Simulation summary

compound, symmetry, system, functional, remark, result, measured
BaMo6S8 Chevrel phase, -, under biaxial strain of +1.6% in the (0001) plane, PET-OMat-S (machine-learned potential), -, cell volume per atom 21 Å³ per atom, "unstrained BaMo6S8 (R-3): volume 19.54 Å³/atom (177 K, diffraction)"
Na2GaAlO4, C2/m, -, DFT (LDA), doubtful: it includes the strain energy of another functional's geometry, formation enthalpy -2.5 eV atom⁻¹, -
Ga2AlAs3, Cm, -, SCAN, -, theoretical smallest valence-to-conduction band gap at the same k-point 0.716 eV, -
LiCaCuAl, F-43m, constrained to the LiCaAgAl lattice, DFT-PBEsol, -, theoretical band gap 0.0 eV, -
In5P3As2, R3m, -, SevenNet-0 (machine-learned potential), -, cell volume per atom 28 Å³ per atom, -
ZrIr4Ag, F-43m, -, SevenNet-l3i5 (machine-learned potential), -, bulk elastic modulus 233 GPa, -
SrFe2PbO6, P4/mmm, at a pressure of 4 GPa, MACE-MPA-0 (machine-learned potential), -, cell volume per atom 12 Å³ per atom, -
ScInGa2O6, P-3m1, +4.5% shear strain between [0001] and [1-100], DFT (LDA), -, effective mass of electrons 0.28 mₑ, -